Computed values

HSE06+BSE run on Sr2HfO4 (space group Pbam), +3% biaxial strain in the (001) plane finished: real part of the complex refractive index at 589 nm with excitonic effects = 2.046
r2SCAN run on YScAu2O6 (space group P2/m) finished: volume per atom = 13.7 Å³/atom
vdW-DF run on dimanganese nitride (Mn2N) (space group P63/mmc), (0001) biaxial strain, ε = +3.6% (remark: without LO-TO splitting) finished: maximum zone-center phonon frequency (no LO-TO splitting) = 476 cm⁻¹
TM run on PoAl2S4 (space group I4/m) finished: directionally averaged hole effective mass (harmonic mean) = 0.773 m0
r2SCAN run on In3Ga2As2Bi3 (space group R3m), keeping the In3Ga2As2Sb3 lattice finished: average nearest-neighbor distance = 2.608 Å, ⟨d⟩ from the Bi site to its 4 NNs = 2.744 Å
PBEsol run on wurtzite ZnSe (space group P63mc), -4.5% biaxial strain in the (10-10) plane finished: static k value = 9.6 [experimental value: unstrained ZnSe (cubic, F-43m): static permittivity 9.1 (300 K)]
HSE06 run on Mg2HgZnSe4 (space group I-42m) finished: volume per atom = 26.2 Å³/atom
rVV10 run on ZnN6 (space group P21/c), +0.75% [010] uniaxial strain finished: E(ε) − E(0) = 0.055 meV atom⁻¹, σ (uniaxial, tension positive) = 0.164 GPa
LDA+SOC run on TiPt2In (space group P4/mmm) finished: electronic DOS in a window of about ±0.2 eV centered on the Fermi energy = 0.726 states/eV per atom, avg. Fermi velocity v_F = 3.100 10⁵ m/s
OFR2 run on MnCo2Ge (space group Fm-3m), +1.6% uniaxial strain along [111] finished: volume per atom = 11.4 Å³/atom
optB88-vdW run on tellurium trioxide (TeO3) (space group P6322) (remark: doubtful: the gap is so narrow that the bands may be crossed or inverted) finished: calculated E_g = 0.06 eV [experimental value: TeO3 (VF3-type rhombohedral (phase I, beta-TeO3), R-3c): band gap 3.25 eV (powder)]
AM05+SOC run on NbVS3Te (space group P3m1) finished: electronic DOS in a window of about ±0.2 eV centered on the Fermi energy = 0.653 states/eV per atom, maximum atom-resolved spin moment = 0.748 μB, largest single-atom μ_orb (magnitude) = 0.009 μB